Q: What does AM05 give for AlZrSc (I4mm)?
A: The atomic volume is 20 A^3/atom.

Q: What does BEEF-vdW give for BeNaP (P63/mmc)?
A: The atomic volume is 17 A^3/atom.

Q: What does optB88-vdW give for SnHf2S6 (P-3m1)?
A: The atomic volume is 22 A^3/atom.

Q: What does DFT-r2SCAN give for CuZnCa (P4/nmm)?
A: The atomic volume is 20 A^3/atom.

Task: estimate the LAK result for Si2SnGe (Cc) (-2% uniaxial strain along [001]).
Answer: atomic volume 25 A^3/atom

Task: estimate the MACE-MPA-0 (machine-learned potential) result for AgCd3 (Cmmm).
Answer: atomic volume 21 A^3/atom

Q: What does DFT-HSE06 give for In2Mg2Ba (I4/mmm)?
A: The atomic volume is 30 A^3/atom.

Q: What does DFT-PBEsol give for Cs2BrClF4 (P2/m)?
A: The atomic volume is 27 A^3/atom.

Q: What does DFT-r2SCAN give for Hf4C3N (Pm-3m)?
A: The atomic volume is 12 A^3/atom.

Task: estimate the TM result for HfNi2Si2 (I4/mmm).
Answer: atomic volume 13 A^3/atom

Q: What does SevenNet-0 (machine-learned potential) give for LaTeF (R-3m)?
A: The atomic volume is 28 A^3/atom.

Q: What does r2SCAN+SOC give for Ru2WNbTa2 (Cmmm)?
A: The atomic volume is 16 A^3/atom.

When GaP (F-43m) is measured, the volume is 20.24 Å³/atom (diffraction).
Task: estimate the DFT-PBEsol result for GaP (gallium monophosphide) (P42/mnm).
Answer: atomic volume 21 A^3/atom

Q: What does PBEsol+D3(BJ) give for CsLaSSe (R3m)?
A: The atomic volume is 32 A^3/atom.

Task: estimate the PET-MAD-S 1.6+D3(BJ) (machine-learned potential) result for SnCuLa3Se7 (P63) (-4.5% strain applied along the [11-20] axis) (remark: doubtful).
Answer: atomic volume 26 A^3/atom

Q: What does SCAN give for MgBaSb (I4/mmm)?
A: The atomic volume is 33 A^3/atom.

Experimentally, SO3 (P21/c) has a volume of 13.78 Å³/atom (diffraction).
Q: What does optB86b-vdW give for SO3 (sulfur(VI) oxide) (P21/c)?
A: The atomic volume is 13 A^3/atom.

Task: estimate the HISS result for BaIr2As2 (I4/mmm).
Answer: atomic volume 21 A^3/atom

Q: What does DFT-PBEsol give for Al2GaP2Sb (I-4m2) (at a pressure of 2 GPa)?
A: The atomic volume is 22 A^3/atom.

Task: estimate the DFT-PBEsol result for K2HgSiSe4 (I-42m) (-2.4% uniaxial strain along [001]).
Answer: atomic volume 26 A^3/atom

Q: What does DFT-PBEsol give for GaAl2N2P (Cm)?
A: The atomic volume is 13 A^3/atom.

Task: estimate the DFT-r2SCAN result for AgTl2AsS2 (I-4m2) (at 1 GPa).
Answer: atomic volume 27 A^3/atom

Task: estimate the DFT-r2SCAN result for HfCo2Si2 (I4/mmm) (-3% equibiaxial strain in (100)).
Answer: atomic volume 13 A^3/atom

Q: What does PET-MAD-S 1.6 (machine-learned potential) give for PdAg5 (Cmmm) (+0.8% biaxial strain in the (100) plane)?
A: The atomic volume is 17 A^3/atom.

Task: estimate the r2SCAN+D4 result for Zn2Au2Cs2Te3Se (Cm).
Answer: atomic volume 33 A^3/atom

Q: What does DFT-r2SCAN give for Bi4O4TeS (Cmmm)?
A: The atomic volume is 19 A^3/atom.

Q: What does PET-OMAD-S (machine-learned potential) give for Ga4AsP3 (Cm)?
A: The atomic volume is 21 A^3/atom.

Task: estimate the GFN1-xTB (tight binding) result for In4P2AsSb (P3m1) (-3% biaxial strain in the (0001) plane).
Answer: atomic volume 28 A^3/atom

Task: estimate the PET-OMAD-S (machine-learned potential) result for AlGaIn3Sb5 (Imm2).
Answer: atomic volume 32 A^3/atom

Experiment gives BBr3 (P63/m) a volume of 30.65 Å³/atom (diffraction).
Q: What does r2SCAN+D3(BJ) give for BBr3 (boron(III) bromide) (P63/m)?
A: The atomic volume is 31 A^3/atom.

Task: estimate the EAM (force field) result for NiCoTi (Imma).
Answer: atomic volume 13 A^3/atom

Experimentally, unstrained NiSi (Pnma) has a volume of 12.10 Å³/atom (diffraction).
Q: What does DFT-PBEsol give for ε-FeSi-type nickel monosilicide (-1.2% strain applied along the [001] axis)?
A: The atomic volume is 11 A^3/atom.